Crystal & Space group & Theory & V/N [A^3/atom] & experiment \\
\hline
ordered HgS0.2Te0.8 & Imm2 & GAM & 37.1 & - \\
CdH2 & Pbcn & LDA & 10.8 & - \\
AuAlSe2 & R-3m & B1WC & 22.3 & - \\
C3H3IO2 & Cmce & rVV10 & 13.2 & volume = 13.97 Å³/atom (213 K, diffraction) \\